r2SCAN+rVV10 gives MgHg₄SeS₄ (P1, triclinic) a ΔH_f of -0.47 eV/atom.
r2SCAN+rVV10 gives TlSmMo₂O₈ (Pbcn, orthorhombic) a G of 16 GPa and an E of 43 GPa.
Experimentally, SrB2O4 (Pbcn) has a volume of 12.26 Å³/atom (293 K, diffraction). hybrid DFT (HSE06) predicts that SrB₂O₄ (P2₁/c, monoclinic) has an average volume per atom of 10.1 Å^3/atom.
r2SCAN+rVV10 predicts that CsTh₂Sb₃ (P3̄m1, trigonal) has a net magnetic moment μ of 0.00 μB/atom.
DFT (r2SCAN) predicts that Li31MnO8SCl15 (P4mm) has a bulk modulus of 43 GPa.
band alignment (HSE06, as a correction to r2SCAN+rVV10) predicts that Na₂SrTeI₂(010) surface (Ibam, orthorhombic) (against: InP) has a HSE06 conduction band offset relative to InP for the most stable surface of 2.46 eV, a hole barrier height Φ_h from InP (HSE06, most stable facet) of -0.26 eV and a HSE06 limiting barrier height for carriers from InP of -0.26 eV.
r2SCAN+U predicts that LaCu₂NiFe₄O₁₂ (Immm, orthorhombic) has an average volume per atom of 10.2 Å^3/atom.
DFT (PBEsol) predicts that ScAl (Pm3̄m, cubic) has a G of 39 GPa and an E of 101 GPa.
DFT (r2SCAN) predicts that NaAg₂Te₂ (P3̄m1, trigonal) has a theoretical density of 5.99 g cm⁻³, an energy relative to competing phases of 44 meV/atom, a cohesive energy of 2.66 eV/atom and a DOS at E_F of 0.67 per eV per atom.
DFT (r2SCAN) predicts that HfN₂(111) surface (Pa3̄, cubic) (remark: perhaps lowered by a distortion) has a surface formation energy of 1.38 J m-2.
DFT (r2SCAN) gives PtGaSi(011̄8) surface (R3̄m, rhombohedral) a work function Φ of 4.68 eV.
DFT (r2SCAN) predicts that KHf₂N₃ (P6₃/mmc, hexagonal) has a net magnetic moment μ of 0.00 μB/atom.
DFT (r2SCAN) gives TiCo₂Cu (Fm3̄m, cubic) an average volume per atom of 12.1 Å^3/atom.
r2SCAN+rVV10 gives SrSn₂Se₅(010) surface (Pbam, orthorhombic) a surface formation energy of 0.45 J m-2.
r2SCAN+rVV10 gives NaHf4C18S8 (P3m1) a ΔH_f of -0.73 eV/atom.
hybrid DFT (HSE06) predicts that CdZnBe2O4 (Pc) (carriers: electrons) (remark: or more) has a minimum vertical separation between the two lowest conduction bands near the CBM (HSE06) of 3 eV.
DFT (r2SCAN) gives RuPt (P4/mmm, tetragonal) a bulk modulus of 298 GPa.
DFT (r2SCAN) gives Pt3Ti2Ta2O12 (Pn-3) a bulk modulus of 243 GPa.
hybrid DFT (HSE06) gives RaGeSi₅N₈ (Pmn2₁, orthorhombic) a calculated min. direct gap of 4.82 eV, a calculated SOC-corrected band gap of 4.64 eV, a theoretical density of 4.93 g cm⁻³ and an energy relative to competing phases of 20 meV/atom.
r2SCAN+rVV10 predicts that CsBe₁₁Hf₁₂VTe₁₂ (Cm, monoclinic) has a theoretical density of 7.17 g cm⁻³, an energy relative to competing phases of 84 meV/atom, a cohesive energy of 4.88 eV/atom and a DOS at E_F of 0.23 per eV per atom.
DFT (r2SCAN) gives a V_Ti (q = 0) center in Ti₁₂O₂₃(O₂) (C2/m, monoclinic) (Ti-rich) an E_f of 11.76 eV.
r2SCAN+U gives Ti₃Re₂O₁₀ (P4₂/mnm, tetragonal) a G of 98 GPa and an E of 260 GPa.
In experiments on Co3Pt (hexagonal, P63/mmc), the saturation magnetisation is 1.4 T. DFT (r2SCAN) predicts that Co₃Pt (P2/m, monoclinic) has a maximum on-site magnetic moment of 2.13 μ_B, a μ_0M_s of 1.49 T, a spin polarization ratio at the Fermi energy (absolute value) of 71 % and a ferromagnetic stabilization energy relative to the lowest competing magnetic order of 27 meV per magnetic atom.
DFT (r2SCAN) gives Ti₁₃O₁₅ (Pm3̄n, cubic) a theoretical density of 5.06 g cm⁻³, an energy relative to competing phases of 88 meV/atom, a cohesive energy of 6.54 eV/atom and a DOS at E_F of 0.44 per eV per atom.